Computed values

## rock salt lanthanum monoarsenide (space group Fm-3m)
GGA-PBE results
remark: without LO-TO splitting
highest optical phonon frequency at Γ: 122 1/cm

## B1 zinc monoxide, -1% uniaxial strain parallel to [110]
GGA-PBEsol results
remark: without LO-TO splitting
highest optical phonon frequency at Γ: 252 1/cm
expt.: ZnO (P63mc): highest zone-centre phonon = 552 cm⁻¹ (the silent B1 mode, at 10 K, by inelastic neutron scattering, on a single crystal)

## hcp elemental magnesium, +2.25% uniaxial strain parallel to [11-20]
EAM (force field) results
remark: without LO-TO splitting
highest optical phonon frequency at Γ: 323 1/cm
expt.: unstrained Mg (hcp, P63/mmc): highest zone-centre phonon = 7.23 THz (290 K, Γ3+ mode, from force-constant fit to measured phonon data)

## L12 Ni3Fe (space group Pm-3m), at 2.5 GPa
MACE-MPA-0 (machine-learned potential) results
remark: without LO-TO splitting
highest optical phonon frequency at Γ: 276 1/cm

## GeSi7 (space group Pm), +2.4% uniaxial strain along [001], other dimensions held
r2SCAN meta-GGA results
remark: without LO-TO splitting
highest optical phonon frequency at Γ: 498 1/cm

## SrSc₂TiO₆ (space group R32)
rigid-ion Morse (force field) results
remark: without LO-TO splitting
highest optical phonon frequency at Γ: 839 1/cm

## AgCuIn (space group I4mm)
MACE-MPA-0 (machine-learned potential) results
remark: without LO-TO splitting
highest optical phonon frequency at Γ: 152 1/cm

## Hg₂ZnTe₃ (space group C2)
PET-OMat-S (machine-learned potential) results
remark: without LO-TO splitting
highest optical phonon frequency at Γ: 182 1/cm

## Ca₂OsH₆ (space group Fm-3m), (110) biaxial strain, ε = +2%
MACE-MPA-0 (machine-learned potential) results
remark: without LO-TO splitting
highest optical phonon frequency at Γ: 1901 1/cm

## SrPb₃ (space group Pm-3m)
SevenNet-0 (machine-learned potential) results
remark: without LO-TO splitting
highest optical phonon frequency at Γ: 82 1/cm

## FeSi-type ruthenium monosilicide
r2SCAN meta-GGA results
remark: without LO-TO splitting
highest optical phonon frequency at Γ: 446 1/cm

## CuAlTe₂ (copper aluminium ditelluride) (space group P3m1), (0001) biaxial strain, ε = +0.5%
GGA-PBEsol results
remark: without LO-TO splitting
highest optical phonon frequency at Γ: 352 1/cm

## AgHF₂ (silver hydrogen difluoride) (space group R-3m)
PET-MAD-S 1.6+D3(BJ) (machine-learned potential) results
remark: without LO-TO splitting
highest optical phonon frequency at Γ: 1480 1/cm

## GaAl₆NAs₆ (space group Imm2)
GFN1-xTB (tight binding) results
remark: without LO-TO splitting
highest optical phonon frequency at Γ: 398 1/cm

## SnMgS₂ (space group P4mm)
rev-vdW-DF2 results
remark: without LO-TO splitting
highest optical phonon frequency at Γ: 366 1/cm

## ordered GeS₀.₅Se₀.₅ (space group Amm2)
DFT-LDA results
remark: without LO-TO splitting
highest optical phonon frequency at Γ: 286 1/cm

## Cd3HgSe3Te (space group P3m1)
PET-OMAD-S (machine-learned potential) results
remark: without LO-TO splitting
highest optical phonon frequency at Γ: 185 1/cm

## LaCuOSe (lanthanum copper oxyselenide) (space group P4/nmm), +2% uniaxial deformation along [100], cell otherwise fixed
GGA-PBEsol results
remark: without LO-TO splitting
highest optical phonon frequency at Γ: 426 1/cm

## rock salt gallium monoarsenide (space group Fm-3m)
MS2 results
remark: without LO-TO splitting
highest optical phonon frequency at Γ: 161 1/cm
expt.: GaAs (F-43m): highest zone-centre phonon = 269 cm⁻¹ (far-infrared ellipsometry)

## KAgPbN2 (space group P-4m2)
PET-MAD-S 1.6 (machine-learned potential) results
remark: without LO-TO splitting
highest optical phonon frequency at Γ: 323 1/cm

## Ag₂PdO₂ (space group Immm), at a pressure of 8 GPa
r2SCAN meta-GGA results
remark: without LO-TO splitting
highest optical phonon frequency at Γ: 495 1/cm

## pyrite-type magnesium ditelluride, (111) plane strained biaxially by +1.5%, remaining dimensions unchanged
PET-OMat-S+D3(BJ) (machine-learned potential) results
remark: without LO-TO splitting
highest optical phonon frequency at Γ: 221 1/cm

## Cr3Mn3Zn2C2 (space group P4mm)
MACE-MPA-0 (machine-learned potential) results
remark: without LO-TO splitting
highest optical phonon frequency at Γ: 638 1/cm

## Ge₃S₂Se (space group P-3m1)
MACE-MPA-0 (machine-learned potential) results
remark: without LO-TO splitting
highest optical phonon frequency at Γ: 235 1/cm

## Hf2Si3Ge5 (space group I-4m2)
PET-MAD-S 1.6 (machine-learned potential) results
remark: without LO-TO splitting
highest optical phonon frequency at Γ: 374 1/cm

## C, sheet, -0.8% biaxial strain in its plane
LCBOP (force field) results
remark: without LO-TO splitting
highest optical phonon frequency at Γ: 1591 1/cm

## W5S6Se4 (space group Cm)
PET-OMat-S+D3(BJ) (machine-learned potential) results
remark: without LO-TO splitting
highest optical phonon frequency at Γ: 415 1/cm

## RhCoAl₂ (space group P4/mmm)
GGA-PBE results
remark: without LO-TO splitting
highest optical phonon frequency at Γ: 410 1/cm

## Pb₂HfZrO₆ (space group R3m)
GGA-PBE results
remark: without LO-TO splitting
highest optical phonon frequency at Γ: 777 1/cm

## ordered Ge₀.₇₅Si₀.₂₅ (space group R3m), (11-20) plane strained biaxially by +2.4%, remaining dimensions unchanged
GGA-PBEsol results
remark: without LO-TO splitting
highest optical phonon frequency at Γ: 374 1/cm

## Cs₄NBr (space group P-43m)
PET-OMat-S (machine-learned potential) results
remark: without LO-TO splitting
highest optical phonon frequency at Γ: 193 1/cm

## spinel magnesium orthogermanate
GGA-PBEsol results
remark: without LO-TO splitting
highest optical phonon frequency at Γ: 743 1/cm
expt.: highest zone-centre phonon = 777 cm⁻¹ (powder, Raman)